Calculated properties

Q: What does PET-MAD-S 1.6 (machine-learned potential) give for CsRbSr2Cl6 (Amm2)?
A: The Debye temperature from elastic constants is 176.4 K.

Q: What does DFT (LDA) give for Sb2S2Te (C2/m)?
A: The mean atomic volume is 25.3 A^3/atom.

Q: What does PW91 give for the neutral Sn vacancy (V_Sn) in SnSiGe2 (R3m) (28-atom host supercell)?
A: The density of states within about 0.4 eV of the Fermi energy is 0.252 states/eV per atom.

Q: What does MACE-MPA-0 (machine-learned potential) give for the (110) facet of KAlTi2O6 (Amm2) (film 4.3 angstroms in thickness)?
A: The surface energy γ is 0.54 J m-2.

Task: estimate the r2SCAN+rVV10 result for SbGaSe2Te (Pm).
Answer: density of states within about 0.4 eV of the Fermi energy 0.274 states/eV per atom

Task: estimate the DFT-r2SCAN result for a sheet of WTeS (C2/m) (2 layers).
Answer: conduction-band effective mass 0.53 m_e

Q: What does HSE06@PBE give for an isolated sheet of WS2 (P6_3/mmc) (1-layer)?
A: The calculated E_gap is 2.45 eV.
In the lab, WS2 (P63/mmc) shows an optical gap of 1.98 eV (nanostructure, 1 layer, room-temperature photoluminescence).

Task: estimate the DFT-r2SCAN result for the (001) facet of rocksalt MgS (film 12.9 angstroms in thickness).
Answer: average nearest-neighbour interatomic distance 2.558 Å, slab thickness between the outermost nuclei 10.54 Å and shortest interatomic distance 2.499 Å

Task: estimate the PBE+D3(BJ) result for an isolated sheet of MoAsF (R3m) (1-layer) (remark: doubtful).
Answer: electron affinity 4.58 eV

Q: What does PW91 give for substitutional Bi on the Ti site (Bi_Ti) (site 2 of 2) in HfTi3O8 (Immm) (1 in every 9 substituted) (remark: doubtful: it includes the strain energy of another functional's geometry)?
A: The energy of substitution is 7.79 eV.

Task: estimate the DFT (LDA) result for AlIn3Sb4 (P-43m).
Answer: density 5.601 g/cm³, average nearest-neighbour interatomic distance 2.702 Å, a-axis length 6.337 Å, average bond length from In to its 4 closest atoms 2.774 Å and average bond length from Al to its 4 closest atoms 2.658 Å

Q: What does DFT-PBEsol give for the (110) facet of CoAl7 (P2/m) (film 9.6 angstroms in thickness)?
A: The average nearest-neighbour interatomic distance is 2.527 Å, the slab thickness between the outermost nuclei is 7.842 Å and the shortest interatomic distance is 2.389 Å.

Q: What does DFT-PBE give for substitutional Nb on the Sn site (Nb_Sn) in CsRbSnI6 (F-43m) (1 in every 4 substituted) (remark: doubtful)?
A: The M_tot per cell is 0.366 μ_B and the maximum site-projected spin moment is 0.185 μ_B.

Task: estimate the DFT-PBEsol result for the (110) facet of MgCdS2 (P4/mmm) (film 8.0 angstroms in thickness).
Answer: electron affinity 4.73 eV

Task: estimate the PET-OMat-S (machine-learned potential) result for the neutral Ga vacancy (V_Ga) (next to 1 As and 3 Sb) in Ga2SbAs (Pmm2) (24 atoms per supercell, pure elements as reference).
Answer: formation energy 2.03 eV

Task: estimate the DFT-PBE result for the (11-20) facet of LaTiTaO6 (P312) (film 10.5 angstroms in thickness).
Answer: surface energy γ 0.85 J m-2

Task: estimate the DFT-PBE result for the (111) surface of L12 MnNi3 (Pm-3m) (6.2 Å film).
Answer: vacuum work function 4.79 eV

Q: What does WC give for an isolated sheet of Ga2SeS (P-3m1) (1-layer)?
A: The calculated direct gap Eg,dir is 2.227 eV.

Q: What does PBE0@PBE give for the (110) surface of zinc-blende CdTe (F-43m) (7.0 Å film)?
A: The ionization energy is 6.12 eV.
Measurements on it find an ionisation energy of 5.78 eV ((110) face).

Task: estimate the DFT-PBE result for substitutional Zn on the Al site (Zn_Al) (site 3 of 3) in GaAl3B2N6 (Cm) (1 in every 9 substituted) (remark: doubtful: it includes the strain energy of another functional's geometry).
Answer: energy of substitution 4.19 eV

Task: estimate the SCAN result for the (100) facet of HfZrS4 (I-4m2) (film 5.1 angstroms in thickness).
Answer: ionization energy 6.53 eV

Q: What does DFT-PBE give for Ta3NbAs4P4 (Cm)?
A: The mean atomic volume is 17.3 A^3/atom.

Q: What does HSE06@PBE give for an isolated sheet of InGaS2 (P6_3mc) (3-layer stack)?
A: The calculated E_gap is 1.88 eV.

Q: What does DFT-PBE give for an isolated sheet of Al2Ga2Te2SeS (remark: doubtful)?
A: The ionization energy is 5.71 eV.

Task: estimate the DFT (LDA) result for the (100) facet of TiNiGe2 (Pmn2_1) (film 5.8 angstroms in thickness) (remark: doubtful: it includes the strain energy of another functional's geometry).
Answer: surface energy γ 1.50 J m-2

Task: estimate the DFT-PBEsol result for the (11-20) facet of ZnSiN2 (R3m) (film 4.6 angstroms in thickness).
Answer: surface energy γ 1.54 J m-2

Task: estimate the DFT-PBE result for substitutional Pb on the Al site (Pb_Al) in CuAu-ordered InAlAs2 (+3% (001) epitaxial strain, dopant fraction 1/8).
Answer: calculated highest occupied to lowest unoccupied eigenvalue gap 0.000 eV

Task: estimate the HSEsol result for Pb2ZrTiO6 (P4mm).
Answer: calculated largest gap near EF 2.917 eV and calculated highest occupied to lowest unoccupied eigenvalue gap 2.917 eV

Q: What does DFT (LDA) give for the (11-20) surface of SiC (R-3m) (4.6 Å film)?
A: The vacuum work function is 4.52 eV.
In the lab, SiC (hexagonal (listed as wurtzite), P63mc) shows a work function of 4.4 eV.

Q: What does HSE06@PBE give for the (100) surface of Cs2PdI6 (I4/mmm) (8.9 Å film)?
A: The electron affinity is 4.84 eV.

Q: What does DFT-PBEsol give for Tl8C4Te2SeS (R3m)?
A: The mean atomic volume is 25.0 A^3/atom.

Q: What does DFT-PBEsol give for beta-Ge3N4 (remark: doubtful: it includes the strain energy of another functional's geometry)?
A: The formation energy per atom is -0.14 eV per atom.
When Ge3N4 (phase not stated) is measured, the formation enthalpy is -61.9 kJ/mol (298 K).